Computed values

Cu4Al3 (R3m) by PET-OMat-S (machine-learned potential) -> stiffness matrix element C44 51.10 GPa, Poisson's ratio νH in the Hill approximation 0.325, vL (polycrystal) 5.426 km/s, transverse sound velocity vt of the polycrystalline aggregate 2.766 km/s, θD from elastic constants 387.6 K
stishovite (SiO2) (P4_2/mnm) by DFT (PBEsol) -> stiffness matrix element C44 241.2 GPa, Poisson's ratio νH in the Hill approximation 0.210, vL (polycrystal) 11.67 km/s, transverse sound velocity vt of the polycrystalline aggregate 7.074 km/s, θD from elastic constants 1170 K [experiment: C44 = 252 GPa (stishovite (rutile structure), 298 K), Poisson's ratio = 0.204 (ultrasonic sound velocities), longitudinal speed of sound = 11.92 km/s (stishovite, 300 K), transverse speed of sound = 7.16 km/s (stishovite, 300 K), Debye temperature = 1152 K (stishovite, 298 K)]